* V3Pt [No. 223], on the lattice of V3Co: DFT (PBE) average nearest-neighbor distance 2.392 angstrom, mean distance d_avg of the 12 nearest atoms from the Pt site 2.598 angstrom
* BiSbSe3, atomically thin sheet: DFT (r2SCAN) (remark: doubtful) ionisation energy 5.94 eV
* BaSrHf2O6 [No. 123]: DFT (r2SCAN) (remark: doubtful: it includes the strain energy of another functional's geometry) ΔHf -3.72 eV/atom
* P4S5 [No. 11], +5.4% shear strain between [100] and [010]: LAK conduction-band effective mass 0.85 m_e
* WMoS2Te2 [No. 6], +1.6% uniaxial strain along [010], other dimensions held: vdW-DF-cx density of states within about 0.4 eV of the Fermi energy 0.325 states/eV per atom
* ordered Sc0.5Al0.5N [No. 8], -0.5% biaxial strain in the (010) plane: DFT (r2SCAN) directionally averaged hole effective mass (harmonic mean) 2.784 m_e
* Zn6S5Te [No. 156]: DFT (PBE) a-axis length 3.931 angstrom, length of lattice vector c 19.36 angstrom, volumetric mass density 4.359 g/cc, average nearest-neighbor distance 2.379 angstrom
* CdHgSe2 [P3m1], +1.5% uniaxial strain along [1-100], other dimensions held: DFT (PBE) E(ε) − E(0) 1.109 meV per atom, uniaxial stress (+ tensile, − compressive) 0.925 GPa
* SnS2 [No. 122], -1.5% biaxial strain in the (100) plane: DFT (LDA) length of lattice vector c 10.28 angstrom, volumetric mass density 4.112 g/cc, average nearest-neighbor distance 2.393 angstrom, smallest first-neighbour distance of sulfur 2.392 angstrom, longest S bond length in the first coordination shell 2.394 angstrom, lattice strain Δd/d0 of the (100) planes 1.653 %; vs observed: unstrained SnS2 (hexagonal, P-3m1): density 4.51 g/cm³
* ZnLa4HgSe8 [I-4]: DFT (PBE) a-axis length 9.991 angstrom, length of lattice vector c 9.085 angstrom, volumetric mass density 5.322 g/cc, average nearest-neighbor distance 2.734 angstrom, smallest first-neighbour distance of mercury 2.732 angstrom, longest Hg bond length in the first coordination shell 2.732 angstrom
* GaAlNAs [No. 156]: PBEsol+D3(BJ) calculated band-gap energy 0.00 eV
* HgIn [No. 187]: DFT (r2SCAN) density of states within about 0.2 eV of the Fermi energy 0.394 states/eV per atom
* WMoN [No. 109]: LAK calculated band-gap energy 0.00 eV
* Sc3Y2GaN6 [No. 146]: DFT (r2SCAN) frequency of the lowest Γ-point optical mode (negative values denote imaginary frequencies) 125.1 cm⁻¹, average ε∞ 6.345, mean long-wavelength refractive index 2.519, birefringence (ne − no) 0.126
* Ba3SrSn4O12 [No. 25], +1.2% uniaxial strain along [100]: MACE-MPA-0 (machine-learned potential) atomic volume 14.5 Å³/atom
* cubic perovskite AlBiO3 [Pm-3m], at 10 GPa: DFT (r2SCAN) a-axis length 3.703 angstrom, volumetric mass density 9.284 g/cc, average nearest-neighbor distance 2.005 angstrom, smallest first-neighbour distance of aluminum 1.852 angstrom, longest Al bond length in the first coordination shell 1.852 angstrom, volume strain εV -4.238 %; vs observed: AlBiO3 (perovskite, R3c) at ambient pressure: density 8.201 g/cm³ (from unit-cell volume)
* CuSO4 [No. 216]: DFT (PBE) (remark: without LO-TO splitting) highest optical phonon frequency at Γ 1021 cm⁻¹; vs observed: CuSO4 (Pnma): highest zone-centre phonon 1195 cm⁻¹ (powder, Raman)
* Bi5SbSe2Te7 [No. 156], +1% biaxial strain in the (0001) plane: PET-OMat-S+D3(BJ) (machine-learned potential) atomic volume 32.5 Å³/atom
* IrCu [P4/mmm]: DFT (PBE) density of states within about 0.2 eV of the Fermi energy 1.482 states/eV per atom, ⟨vF⟩ 3.519 10⁵ m/s
* SnGe2SiO8 [No. 6], -4.5% uniaxial strain along [010], other dimensions held: DFT (PBEsol) (remark: doubtful) E(ε) − E(0) 34.75 meV per atom
* Ba2TiVO6 [P4/mmm], +3% uniaxial strain along [001], other dimensions held: DFT (r2SCAN) density of states within about 0.2 eV of the Fermi energy 0.171 states/eV per atom, degree of spin polarisation around EF 99.99 %, maximum atom-resolved spin moment 1.060 μ_B, E(ε) − E(0) 8.600 meV per atom, uniaxial stress (+ tensile, − compressive) 7.449 GPa
* Sr3Fe2O5Br2 [No. 139], +2.25% uniaxial strain along [001], other dimensions held: PBE+D3(BJ) density of states within about 0.4 eV of the Fermi energy 0.337 states/eV per atom, degree of spin polarisation around EF -26.11 %, maximum atom-resolved spin moment 3.280 μ_B, E(ε) − E(0) 0.655 meV per atom, uniaxial stress (+ tensile, − compressive) 0.735 GPa; vs observed: unstrained Sr3Fe2O5Br2 (I4/mmm): ordered moment 4.07 μB (for Fe, 2 K, neutron powder diffraction)
* La2MnAlO6 [No. 123]: DFT (PBE) DOS at EF 0.272 states/eV per atom, degree of spin polarisation around EF -59.95 %, maximum atom-resolved spin moment 2.708 μ_B
* HoCo4B [No. 191]: DFT (PBE) a-axis length 4.993 angstrom, length of lattice vector c 6.817 angstrom; vs observed: a = 4.978 Å (CeCo4B type, 298 K)
* MoSe2 [Pa-3]: DFT (PBEsol) density of states within about 0.4 eV of the Fermi energy 0.616 states/eV per atom, degree of spin polarisation around EF -14.60 %
* SnSi5C6 [R3]: HSE06@PBE calculated band-gap energy 3.26 eV
* AgCuHgI4 [No. 16], +2.4% biaxial strain in the (100) plane: PBE+D3 atomic volume 36.0 Å³/atom
* Na6PBi [No. 166], +3.6% biaxial strain in the (0001) plane: PW91 atomic volume 27.2 Å³/atom
* Na2PdC2 [No. 164], +1.2% biaxial strain in the (0001) plane: GLLB-SC calculated band-gap energy 2.25 eV; vs observed: unstrained Na2PdC2 (P-3m1): smallest direct gap 2.09 eV (powder, diffuse reflectance)
* VSiO4 [No. 109]: MACE-MPA-0 (machine-learned potential) incompressibility 248 GPa
* Mg3VO4 [No. 221]: hybrid DFT (HSE06) calculated band-gap energy 2.93 eV
* ordered Ta0.5Nb0.5C [No. 227]: MACE-MPA-0 (machine-learned potential) G_VRH 198.7 GPa, VRH Young's modulus 503.6 GPa, Γ-point frequency of the computational cell's topmost phonon branch 676.9 cm⁻¹, total-energy difference E − E(ordered P4/mmm) -1.676 meV per atom